First-principles data

compound; symmetry; method; remark; result; lab value
rock-salt CaO; Fm-3m; PET-MAD, Reuss's bound at 300 K, on a structure that the potential relaxed and DFT didn't; -; compression modulus 102 GPa; bulk modulus 112 GPa (300 K, adiabatic)
caesium nitrate; #144; RPBE; -; "lattice parameter a 11.883 angstrom; c 8.144 angstrom"; a = 10.95, c = 7.8 Å (diffraction)
scheelite lithium yttrium tetrafluoride; -; B3LYP; -; "lattice parameter a 5.201 angstrom; c 10.817 angstrom"; a = 5.175, c = 10.74 Å (scheelite type)
Hf₃Si₂; #127; optB88-vdW; -; "lattice parameter a 7.020 angstrom; c 3.666 angstrom"; a = 7, c = 3.671 Å (U3Si2 type)
CsCl-type thallium monoiodide; -; DFT-PBE; too near zero to be told from an imaginary frequency; transverse optical phonon frequency at the Γ point 12.4 cm-1; zone-centre TO phonon 53 cm⁻¹ (CsCl type, infrared absorption)
alpha-Sn; Fd-3m; r²SCANh; -; lattice parameter a 6.542 angstrom; a = 6.489 Å (alpha)
211 MAX phase vanadium aluminium carbide; -; vdW-DF3-opt2; -; "longitudinal acoustic velocity (vL) 8.52 km s⁻¹; shear wave velocity 5.24 km s⁻¹; Debye characteristic temperature 754 K"; longitudinal speed of sound 7.989 km/s (polycrystal, ultrasonic speeds of sound), transverse speed of sound 4.913 km/s (polycrystal, ultrasonic speeds of sound), Debye temperature 696 K (211 MAX phase, from elastic constants)
Mo₅Ge₃; #193; DFT-r2SCAN; -; net magnetic moment μ 0.09 μB/atom; -